| Compound | Symmetry | System | Functional | Remark | Result | experimental value |
|---|---|---|---|---|---|---|
| ordered Ga0.5Al0.5P0.5Sb0.5 | Pmm2 | - | GGA-PBEsol | doubtful: the gap is so narrow that the bands may be inverted | mean electron effective mass 0.15 m_e | - |
| Ta2W3CN4 | Amm2 | - | PET-OMat-S (machine-learned potential) | - | formation energy -0.6 eV/atom | - |
| fluorite-type tin dioxide | - | - | SevenNet-l3i5 (machine-learned potential) | - | energy relative to the P3221 structure -74.56 meV/atom | - |
| NiAs-type vanadium phosphide | - | - | GGA-PBEsol | - | density of states within about 0.4 eV of the Fermi level 0.616 states/eV per atom | - |
| ordered Mg0.375Zn0.625S | Pm | -2% (100) biaxial strain | LDA | - | mean electron effective mass 0.19 m_e | - |
| SnCd3Te4 | P4/mmm | - | PET-OMAD-S (machine-learned potential) | - | bulk modulus 49 GPa | - |
| Ti4C3 | R-3m | +3% biaxial strain in the (10-10) plane | GGA-PBEsol | - | density of states within about 0.2 eV of the Fermi level 0.723 states/eV per atom; energy relative to the unstrained cell 9.314 meV/atom; mean in-plane stress, positive in tension 3.615 GPa | - |
| ordered GaSe0.5S0.5 | R3m | at 6 GPa | PBE+D3(BJ) | - | lattice constant a 3.593 Å; lattice constant c 22.00 Å; density 5.072 g/cm³; mean distance to the nearest neighbour 2.372 Å; mean distance from the Ga site to its 4 nearest neighbours 2.381 Å | - |
| MnPt | P4/mmm | at 10 GPa, relaxed from the Cmmm structure | GGA-PBE | - | net magnetic moment 2.0 μB/atom | - |
| TiTaSi2 | Cmmm | +1.6% (010) biaxial strain, out-of-plane dimension fixed | LDA | - | density of states within about 0.2 eV of the Fermi level 0.535 states/eV per atom; energy relative to the unstrained cell 10.64 meV/atom; mean in-plane stress, positive in tension 7.041 GPa | - |
| ordered Cd0.5Zn0.5Se | P3m1 | ε_[1-100] = -3%, uniaxial | PET-OMat-S (machine-learned potential) | - | energy relative to the unstrained cell 3.724 meV/atom; uniaxial stress, positive in tension -1.475 GPa | - |
| Ni3Fe5 | C2 | ε_[010] = -4.5%, uniaxial | PET-OMat-S (machine-learned potential) | - | energy relative to the unstrained cell 9.808 meV/atom; uniaxial stress, positive in tension -5.244 GPa | - |
| GaIn5Sb6 | Pm | ε_[010] = +2.4%, uniaxial | PET-OMAD-S (machine-learned potential) | - | energy relative to the unstrained cell 3.220 meV/atom; uniaxial stress, positive in tension 1.291 GPa | - |
| Ta2Se5 | I4/mmm | - | PET-MAD-S 1.6 (machine-learned potential) | - | formation energy -0.3 eV/atom | - |
| potassium bromide | P6_3/mmc | - | GGA-PBEsol | without LO-TO splitting | highest zone-center phonon frequency 129 cm-1 | KBr (Fm-3m): highest zone-centre phonon 115 cm⁻¹ (film, far-infrared transmission) |
| Pt2TiS2Se4 | - | 2D sheet | r²SCAN | doubtful | electron affinity 5.0 eV | - |
| ordered Ba0.5Sr0.5Ti0.5Hf0.5O3 | I-4 | +1% (110) biaxial strain | HSE06 | - | theoretical band gap 4.0 eV | - |
| ordered Sn0.5Si0.5O2 | P-6m2 | - | GW (G₀W₀@PBE) | - | theoretical smallest direct gap 5.901 eV | - |
| HgCTe2 | R3m | - | LDA | - | volume 23 Å³/atom | - |
| Cs2SnBrI5 | I4mm | - | r²SCAN | - | formation energy -1.3 eV/atom | - |
| h-BN-type magnesium oxide | - | - | LDA | - | volume 11 Å³/atom | MgO (Fm-3m): volume 9.35 Å³/atom (300 K, diffraction) |
| MgZn2O3 | Cm | - | GGA-PBEsol | - | density 4.738 g/cm³; mean distance to the nearest neighbour 1.971 Å; lattice constant a 16.88 Å; lattice constant b 3.259 Å; lattice constant c 5.175 Å; β of the conventional cell 90.00 ° | - |
| SnGeBi4Te8 | - | sheet, +0.75% uniaxial strain in its plane, at right angles to a shortest lattice vector | rev-vdW-DF2 | - | electron affinity 4.4 eV | - |
| cesium strontium bromide | Pnma | +1% (001) biaxial strain | PBE0@PBE | - | theoretical smallest direct gap 6.403 eV | - |
| ordered Sn0.25Si0.75O2 | P3 | - | r²SCAN | - | mean electron effective mass 0.72 m_e | - |
| ordered Ca0.5Sr0.5SnSe3 | Imm2 | - | SevenNet-l3i5 (machine-learned potential) | - | formation energy -0.9 eV/atom | - |
| zirconia | P4_2/nmc | - | GW (G₀W₀@PBE) | - | theoretical smallest direct gap 5.691 eV | ZrO2 (tetragonal, P42/nmc): smallest direct gap 5.87 eV (film, nanostructure, 5 nm layers in Al2O3 nanolaminate, Al2O3 absorption subtracted, optical transmission and reflection) |
| W3Nb3C5 | Cm | +1.6% (001) biaxial strain | r²SCAN | - | longest distance from Nb to its first shell of neighbours 2.301 Å; strain normal to the (001) plane -1.115 % | - |
| sodium oxide | Pn-3m | - | GGA-PBEsol | - | elastic constant C11 27.71 GPa; elastic constant C12 32.20 GPa; elastic constant C44 14.31 GPa | - |
| Bi4AlCdSr2 | I-4m2 | - | PBE+D4 | - | density of states within about 0.2 eV of the Fermi level 0.247 states/eV per atom | - |
| ordered Ge0.25Si0.75 | Pmn2_1 | +0.75% (001) biaxial strain | HSE06@PBE | - | theoretical band gap 0.9 eV | - |
| NiPd2PtSi4 | Pm | - | LDA | - | density of states within about 0.2 eV of the Fermi level 0.273 states/eV per atom | - |